DFT results

1. titanium dioxide in P63/mmc, under 4 GPa pressure: GGA-PBEsol calculated smallest direct gap 3.466 eV [expt.: TiO2 (anatase, I41/amd) at ambient pressure: smallest direct gap 3.98 eV (experiment quoted from earlier work)]
2. Al2Si2O7 in P21/c: r²SCAN calculated smallest direct gap 5.999 eV
3. LuBiC3N6 in R3, +2% biaxial strain in (0001), no Poisson relaxation: r2SCANh calculated smallest direct gap 3.992 eV
4. thortveitite-type magnesium pyroarsenate in C2/m, +2% [010] uniaxial strain: HSE calculated smallest direct gap 5.340 eV, hole mass (harmonic mean over directions) 1.370 m_e, median energy of the optical transitions 12.54 eV
5. Mg3Sc2O6 in R3m: GW (G0W0 from HSE06) calculated smallest direct gap 5.823 eV
6. Ba3SrNb2O9 in P63/mmc, +1% (0001) biaxial strain: PBE0@PBE calculated smallest direct gap 5.976 eV
7. ordered Cd0.25Hg0.75Se0.5Te0.5 in Cmm2, in the unit cell of MgHg3Se2Te2: B1WC (remark: doubtful: the k-mesh, or the interpolation on it, may be too coarse) calculated smallest direct gap 0.414 eV
8. Pb2Cd3S4Se in R3m: TM calculated smallest direct gap 0.977 eV
9. ordered Y2S0.5Se2.5 in C2/m: HSE calculated smallest direct gap 1.115 eV
10. La3YLu2O9 in P3m1, -3% biaxial strain in the (10-10) plane: HSE calculated smallest direct gap 5.224 eV
11. strontium peroxide in C2/c: M06-SX calculated smallest direct gap 5.947 eV
12. Ba2UP2O10 in C2/m: DD-PBE0 calculated smallest direct gap 6.258 eV
13. C10H6O6 in C2/c, under 1.5 GPa pressure: HISS calculated smallest direct gap 3.420 eV
14. ordered ZnS0.75Te0.25 in R3m: PBE0 calculated smallest direct gap 1.842 eV
15. Sc2S2Se in R3m: B1WC calculated smallest direct gap 2.930 eV
16. InSnO3 in P-31m: HSE calculated smallest direct gap 2.440 eV
17. Ba2LaAcO4Br2 in Amm2, in the unit cell of Ba2LaAcO4I2: B3LYP calculated smallest direct gap 4.691 eV, median energy of the optical transitions 9.617 eV
18. C8H10ClN3O in P-1, under 1 GPa pressure: DD-RSH-CAM calculated smallest direct gap 5.169 eV
19. K2HgSiTe4 in I-42m, -0.75% [001] uniaxial strain: PBE0 calculated smallest direct gap 2.340 eV, energy relative to the unstrained cell 0.397 meV/atom, uniaxial stress, positive in tension -0.380 GPa
20. KZnSbBr2Cl4 in C2: SCAN+rVV10 calculated smallest direct gap 3.493 eV
21. chromium dioxide in R3m: LDA (remark: doubtful: the gap is so narrow that the bands may be crossed or inverted) calculated smallest direct gap 1.370 eV
22. Ba2BiTaO6 in C2/m, +3% biaxial strain in (010), no Poisson relaxation: LDA calculated smallest direct gap 2.509 eV [expt.: Ba2BiTaO6 (R-3): band gap 3.2 eV (film, 40 nm, optical absorption)]
23. NaBa2Sr2B3N6 in Fmmm: rev-vdW-DF2 calculated smallest direct gap 2.516 eV
24. ordered Mg0.25Hg0.75S0.5Se0.5 in R3m, in the unit cell of MgCd3S2Se2: PBE0 calculated smallest direct gap 1.121 eV
25. AgLi2InF6 in R3: AM05 calculated smallest direct gap 1.992 eV
26. phenanthrene (C14H10), under 1 GPa pressure: r2SCAN+D3(BJ) calculated smallest direct gap 2.867 eV
27. calcium zirconate in R-3c, in the unit cell of SrZrO3: HSE calculated smallest direct gap 5.289 eV
28. Pb4GaNbO8 in Cmmm, under 2 GPa pressure: GLLB-SC calculated smallest direct gap 3.468 eV
29. LiLa2TaO6 in P21/c, [100], [010] shear strain component = +2.4%: r2SCAN+SOC calculated smallest direct gap 4.514 eV
30. ordered CsAuSe0.5S2.5 in C2: TPSS calculated smallest direct gap 2.130 eV
31. HgN2 in C2/m, under 0.5 GPa pressure: HSE calculated smallest direct gap 0.761 eV
32. Ag2SnCl6 in R-3, -2% biaxial strain in the (0001) plane: PBEsol+D3 calculated smallest direct gap 1.673 eV